Calculated properties

compound, symmetry, case, theory, remark, result, lab value
WMo₂S₃Se₃, Cm, "2D slab, layer number N = 1", PBE+D3(BJ), doubtful, electron affinity 3.7 eV, -
LiFe6Ge4, R-3m, "(0001) surface, 12.8 Å film", DFT (PBEsol), -, work function 4.9 eV, -
Al2SeS, R3m, "neutral Al vacancy (site 1 of 4), 32-atom cell", PBE+D3(BJ), "doubtful: the moment doesn't fit the electron count, so bands are partly filled on this k-mesh", net spin moment of the cell 0.556 μB; largest spin moment on one atom 0.031 μB, -
B₆N₃As₂P(101̄0), P31m, 4.5 Å thick film, DFT (PBE), -, surface energy -0.2 J/m2, -
TiZr2N3, P-3m1, "(10-10) surface, 8.3 Å film", DFT (PBE), -, mean distance to the nearest neighbour 2.098 Å; distance between the film's outermost nuclei 7.042 Å; shortest distance between two atoms 1.932 Å, -
Cs₂S₃ (dicesium trisulfide), Cmc2₁, "(100) face, 7.6 Å thick film", PBE0@PBE, -, calculated smallest direct gap 3.561 eV, -
Nb₂MoSi₆, C222, "neutral silicon vacancy (next to 3 Mo, 2 Nb and 9 Si), 36-atom cell, chemical potentials of the pure elements", optB88-vdW, doubtful: it includes the strain energy of another functional's geometry, formation energy 1.6 eV, -
CoNiSi2As2, R3m, -, DFT (PBE), -, volume 15 Å³/atom, -
Na2PdC2, P-3m1, "B substituting for C, under -1.2% of biaxial strain in the (0001) plane (on the ordered crystal's own axes), 25% B", r2SCAN meta-GGA, -, calculated widest gap near the Fermi level 0.491 eV; calculated gap between filled and empty levels 0.000 eV, "undoped Na2PdC2 (P-3m1): smallest direct gap = 2.09 eV (powder, diffuse reflectance)"
Sn₂Ge₂SSe₃, Pm, "2D slab, layer number N = 1", rev-vdW-DF2, doubtful, electron affinity 4.1 eV, -
GeSi₃, C2/m, -, DFT (PBEsol), -, lattice constant a 12.88 Å; lattice constant b 3.889 Å; lattice constant c 6.733 Å, -
MgSiAs₂ (magnesium silicon arsenide), R3̄m, "neutral lithium interstitial defect, 52-atom cell, chemical potentials of the pure elements", DFT (PBEsol), -, formation energy -0.1 eV, -
HfTi₂Nb₂C₂N₃, Imm2, -, PET-OMat-S (machine-learned potential), -, bulk modulus 266 GPa, -
CuO (copper monoxide), P4₂/mmc, "(101) face, 10.1 Å thick film", r²SCAN+D3(BJ), -, calculated band gap 0.0 eV, -
A-lanthanum sesquioxide(0001), -, 18.5 Å thick film, DFT (PBE), -, electron affinity 1.6 eV, La2O3 (P-3m1): electron affinity = 1.9 eV
AlGaP₂, P4/mmm, "neutral interstitial phosphorus, 32-atom cell, chemical potentials of the pure elements", DFT (PBEsol), -, formation energy 1.2 eV, -
Ti4SnGeO12, C222, -, SevenNet-l3i5 (machine-learned potential), -, volume 20 Å³/atom, -
dolomite CaMgC₂O₆, -, "substitutional gallium on the carbon site, 1 out of 8", mBJ, -, net spin moment of the cell 1 μB; largest spin moment on one atom 0.301 μB, -
InGa3Al2N6, Cm, "C substituting for N (site 1 of 6), 1 in 12", DFT (PBE), -, lattice constant a 17.12 Å; lattice constant b 3.230 Å; lattice constant c 5.264 Å; mean distance from the doped site to its 4 nearest neighbours 2.046 Å; change in volume per atom 0.922 %, -
Ga3Al2As2Sb3, Cm, "neutral Sb-on-Al antisite (next to 4 Sb), 30-atom cell, from the pure elements", DFT (PBE), doubtful: it includes the strain energy of another functional's geometry, formation energy 2.2 eV, -
AlGaO₃, R3c, -, MACE-MPA-0 (machine-learned potential), -, bulk modulus 219 GPa, -
marcasite-type RuP2, Pnnm, "Co substituting for Ru, 25% Co", DFT (PBEsol), -, net spin moment of the cell 0.900 μB; largest spin moment on one atom 0.521 μB, -
Cd₆Te₃S₂Se, Cm, -, PET-OMat-S (machine-learned potential), -, volume 32 Å³/atom, -
HfTaC₂(101̄0), R3̄m, 3.7 Å thick film, DFT (PBEsol), -, mean distance to the nearest neighbour 2.117 Å; distance between the film's outermost nuclei 2.432 Å; shortest distance between two atoms 2.051 Å, -
NbMoAl₁₀, R3̄, "substitutional tantalum on the molybdenum site, 1 out of 4", DFT (PBE), -, density of states within about 0.4 eV of the Fermi level 0.244 states/eV per atom, -
ScZnAlO₄, R3m, -, SevenNet-0 (machine-learned potential), -, lowest optical phonon at the zone centre (negative if imaginary) 107.6 cm⁻¹, -
Si₂GeN₄, P2₁/m, "substitutional sulfur on the nitrogen site (site 2 of 4), 1 out of 16", TPSS, -, largest spin moment on one atom 0.088 μB, -
As4P3I3, Cm, "sheet, 1 layer", PET-OMat-S+D3(BJ) (machine-learned potential), -, cleavage energy 0.4 J/m2, -
Cu₂InAlO₄(010), C2/m, 7.7 Å thick film, DFT (PBE), -, surface energy 0.8 J/m2, -
HfRuTiN₃, Imm2, -, DFT (PBE), -, density of states within about 0.2 eV of the Fermi level 0.378 states/eV per atom, -
Ba₂SrTi₃O₉, Pm, "substitutional nitrogen on the oxygen site (site 1 of 9), doped with 11.1% nitrogen", HSE06 hybrid DFT, doubtful, calculated widest gap near the Fermi level 0.489 eV, -
CoNiB2, Pmn21, -, MACE-MPA-0 (machine-learned potential), -, lowest optical phonon at the zone centre (negative if imaginary) 161.5 cm⁻¹, -